{"formula": "cubic VPt3", "sg": "Pm-3m, no. 221", "measured": "saturation moment per atom 0.025 μB (4.2 K, high-field magnetization to 150 kOe)", "xc": "DFT-r2SCAN", "net magnetic moment [μB/atom]": 0.35}
{"formula": "tetragonal Mo4FeCoB4", "sg": "P4/m, no. 83", "case": "-1% (110) biaxial strain", "xc": "DFT-PBE", "net magnetic moment [μB/atom]": 0.20}
{"formula": "orthorhombic Fe6CoNi", "sg": "Amm2, no. 38", "xc": "PW91", "net magnetic moment [μB/atom]": 2.20}
{"formula": "orthorhombic MnFePtNi", "sg": "Pmmm, no. 47", "case": "under biaxial strain of +2% in the (100) plane, other dimensions fixed", "xc": "revPBE", "remark": "not the ground state", "net magnetic moment [μB/atom]": 1.71}
{"formula": "tetragonal NbZrCrN3", "sg": "I4mm, no. 107", "case": "-0.5% (001) biaxial strain", "xc": "DFT-PBE", "net magnetic moment [μB/atom]": 0.00}
{"formula": "rhombohedral CaMn4O8", "sg": "R-3m, no. 166", "case": "+0.5% (0001) biaxial strain", "xc": "PW91", "net magnetic moment [μB/atom]": 0.77}
{"formula": "trigonal LaLu2TiO6", "sg": "P3m1, no. 156", "xc": "DFT-PBE", "net magnetic moment [μB/atom]": 0.10}
{"formula": "rhombohedral AuCrO2", "sg": "R-3m, no. 166", "xc": "DFT-PBE", "net magnetic moment [μB/atom]": 0.75}
{"formula": "orthorhombic Hf2ZrVO8", "sg": "Cmmm, no. 65", "case": "-2.4% (001) biaxial strain", "xc": "DFT-r2SCAN", "net magnetic moment [μB/atom]": 0.08}
{"formula": "rhombohedral Fe4MnNi2", "sg": "R-3m, no. 166", "xc": "AM05", "net magnetic moment [μB/atom]": 2.02}
{"formula": "monoclinic nickel tungstate", "sg": "P2/c, no. 13", "case": "+1.5% (001) biaxial strain", "xc": "DFT-PBE", "net magnetic moment [μB/atom]": 0.33}
{"formula": "monoclinic MnZnAl4Te8", "sg": "C2, no. 5", "case": "+1% (001) biaxial strain", "xc": "DFT-PBEsol", "net magnetic moment [μB/atom]": 0.36}
{"formula": "tetragonal CsCeO2", "sg": "P4/mmm, no. 123", "xc": "DFT (LDA)", "net magnetic moment [μB/atom]": 0.06}
{"formula": "monoclinic Mn2FeO3", "sg": "P2/m, no. 10", "case": "-1.5% (001) biaxial strain", "xc": "DFT-PBE", "net magnetic moment [μB/atom]": 2.18}
{"formula": "Sb2Sr2CaFe2O8", "sg": "I4/mmm", "xc": "LDA+U", "net magnetic moment [μB/atom]": 0.50}
{"formula": "rhombohedral La2CdMoO6", "sg": "R-3, no. 148", "case": "under biaxial strain of -3% in the (0001) plane, other dimensions fixed", "xc": "DFT-PBEsol", "net magnetic moment [μB/atom]": 0.20}